First-principles data

According to PBE, In2CTe(11-20) in R3m, No. 160 (film 6.0 angstroms in thickness) has an IP of 4.6 eV.
At the PBEsol level, Al substituting for Sn in GdPt2Sn in P63/mmc (12.5% Al) shows a lattice parameter a of 4.507 Å, a c lattice constant of 9.012 Å, a mean dopant-site bond length (CN = 6) of 2.620 Å and a per-atom volume change ΔV/V0 of -0.861 %.
According to PBEsol, ordered Hf0.25Zr0.75N in Cmmm, No. 65 has a density of states N(E) averaged over approximately EF ± 0.4 eV of 0.316 states/eV per atom.
At the LDA level, ZnCsBP2O8 in P-1, No. 2 shows a formation energy from the elements of -2.6 eV per atom.
According to rVV10, r-BN in R3m has a mean atomic volume of 9 A^3/atom. When BN (F-43m) is measured, the volume is 5.91 Å³/atom (diffraction).
At the PBEsol level, Zr2LiSb3 in P-4m2, No. 115 shows a mean atomic volume of 22 A^3/atom.
At the HSE06@PBE level, a nanosheet of Bi2SeTe2 shows an electron affinity of 4.3 eV.
At the HSE06 level, ordered Zr0.5Ti0.5O2(100) in Pmn21, No. 31 (film 5.8 angstroms in thickness) shows a theoretical smallest direct gap of 5.798 eV. In experiments on bulk Zr0.5Ti0.5O2 (alloy, Pbcn), the band gap is 3.65 eV (diffuse reflectance at room temperature).
At the PET-OMat-S (machine-learned potential) level, the neutral V_C defect in carbon in Fmmm, No. 69 (24-atom cell, chemical potentials of the pure elements) (remark: doubtful: it includes the strain energy of another functional's geometry) shows a defect formation energy of 7.5 eV. As measured, C (graphite, P63/mmc) has a vacancy formation energy of 7 eV.
At the r²SCAN+D3(BJ) level, the neutral Se_i defect in 2H-niobium diselenide (24 atoms per supercell) shows a largest displacement of a host atom of 0.184 Å.
According to LDA, gold(100) in I4/mmm, No. 139 (film 11.9 angstroms in thickness) has a surface energy σ of 1.6 J/m^2. In experiments on Au (Fm-3m), the mean surface energy is 1.35 J/m² (solid-vapor interface).
At the HSE06 level, the (100) surface of GeO2 in P43212 (10.0 Å film) shows a theoretical Eg of 5.0 eV. Measurements on bulk GeO2 (rutile, P42/mnm) find a band gap of 4.68 eV.
At the PET-OMat-S+D3(BJ) (machine-learned potential) level, a neutral As-on-Al antisite (next to 4 P) in Ga2Al3P3As2 in Cm (30-atom cell, from the pure elements) shows a defect formation energy of 2.6 eV.
According to PBEsol, the (100) surface of MgGeO3 in C2/m (10.7 Å film) has a surface energy σ of 0.9 J/m^2.
According to r2SCAN, WTaGe2Si2 in Amm2, No. 38 has a density of states N(E) averaged over approximately EF ± 0.2 eV of 0.232 states/eV per atom.
According to PBEsol, a neutral N vacancy (site 6 of 6) in GaAl5N6 in Cm (36-atom cell) has a total spin moment ms of the cell of 1 Bohr magnetons and a maximum site-projected spin moment of 0.264 Bohr magnetons.